rock-salt NZr (Fm-3m, no. 225) / GGA-PBEsol (remark: without LO-TO splitting) / highest Γ-point phonon frequency 502 1/cm
fluorite-type CoSi2 (Fm-3m), +1.5% shear strain between [001] and [110] / PET-MAD-S 1.6 (machine-learned potential) (remark: without LO-TO splitting) / highest Γ-point phonon frequency 310 1/cm
NaO6ScZr2 (Amm2, no. 38) / GGA-PBE (remark: without LO-TO splitting) / highest Γ-point phonon frequency 777 1/cm
CuS (P42/mmc, no. 131) / PBE+D4 (remark: without LO-TO splitting) / highest Γ-point phonon frequency 353 1/cm [experimental value: CuS (P63/mmc): highest zone-centre phonon = 475 cm⁻¹ (film, Raman spectroscopy)]
K2NiF4-type HfO4Sr2 / SevenNet-0 (machine-learned potential) (remark: without LO-TO splitting) / highest Γ-point phonon frequency 592 1/cm
Al2CuRu (P4/mmm, no. 123), under biaxial strain of -2% in the (100) plane / GGA-PBE (remark: without LO-TO splitting) / highest Γ-point phonon frequency 419 1/cm
ordered Na0.5Li0.5Cl (P4/mmm, no. 123), biaxially strained by -4.5% in the (001) plane, cell otherwise fixed / GGA-PBE (remark: without LO-TO splitting) / highest Γ-point phonon frequency 282 1/cm
NbO6Sr2Ti (P4/mmm, no. 123) / MACE-MPA-0 (machine-learned potential) (remark: without LO-TO splitting) / highest Γ-point phonon frequency 562 1/cm
tetragonal H2Ti / vdW-DF2 (remark: without LO-TO splitting) / highest Γ-point phonon frequency 1336 1/cm
O4PbSn3, 2D sheet, +1.6% in-plane uniaxial strain perpendicular to the shortest lattice vector / PET-MAD-S 1.6 (machine-learned potential) (remark: without LO-TO splitting) / highest Γ-point phonon frequency 534 1/cm
wurtzite SeZn (P63mc, no. 186), biaxially strained by +2% in the (0001) plane, cell otherwise fixed / GGA-PBE (remark: without LO-TO splitting) / highest Γ-point phonon frequency 195 1/cm [experimental value: unstrained SeZn (zinc blende, F-43m): highest zone-centre phonon = 205 cm⁻¹ (powder, 300 K, Raman scattering)]
CuPt-ordered InP0.5As0.5, under uniaxial strain of +1% in the [0001] direction, other dimensions fixed / GGA-PBE (remark: without LO-TO splitting) / highest Γ-point phonon frequency 286 1/cm